Simulation summary

HfSSe [P2/m] by PBE+D3(BJ) -> volume per atom 22.9 Å³ per atom
NaY2Zn8In [Pmm2] by PET-MAD-S 1.6 (machine-learned potential) -> minimum optical phonon frequency ω_min at the Γ point (imaginary modes negative) 38.07 cm-1
Zr2TiPtSi4 [Pm], -2% biaxial strain in the (001) plane by r2SCAN -> volume per atom 16.5 Å³ per atom
Si2GeO6 [C222], -1% biaxial strain in the (001) plane by PET-OMAD-S+D3(BJ) (machine-learned potential) -> strain-induced change in total energy 0.943 meV per atom, mean in-plane stress (negative in compression) -1.041 GPa
Cu3CSe [Pmmm], +1.5% uniaxial strain along [100] by PBE -> distance from Cu to its farthest first-shell neighbor 2.001 Å, avg. transverse strain εT -0.406 %
InTe [P63/mmc] by r2SCAN+D3(BJ) -> computed band gap 0.51 eV; vs experimental value: InTe (P63/mmc): band gap 2.1 eV (film, 1 layer, scanning tunnelling spectroscopy)
Ga6P5As [P3m1] by PBEsol -> minimum optical phonon frequency ω_min at the Γ point (imaginary modes negative) 44.81 cm-1
HfSiC2 [P63mc] by PET-OMAD-S (machine-learned potential) -> volume per atom 13.1 Å³ per atom
Ni2In3 [P-3m1] by PBE -> minimum optical phonon frequency ω_min at the Γ point (imaginary modes negative) 104.5 cm-1
TiWO5 [Pm], at 7.5 GPa by AM05 -> computed band gap 1.33 eV
rutile nickel fluoride, +3% biaxial strain in the (001) plane by LDA (remark: doubtful) -> strain-induced change in total energy 7.662 meV per atom, mean in-plane stress (negative in compression) 3.955 GPa
rocksalt zirconium nitride, at 7.5 GPa by PBE -> computed band gap 0.00 eV; vs experimental value: ZrN (NaCl type, Fm-3m) at ambient pressure: band gap 0 eV (a metal, no gap)
HfZrTa2Te8 [P2/m] by r2SCAN+rVV10 -> DOS within ~0.4 eV of EF 0.435 states/eV per atom
cubic cesium antimonide [Fm-3m] by PBE -> formation energy per atom -0.34 eV atom⁻¹
BaCd3Te4 [Pm-3m] by MACE-MPA-0 (machine-learned potential) -> volume per atom 33.5 Å³ per atom
LaAgOSe [I41md] by PBEsol -> volume per atom 19.6 Å³ per atom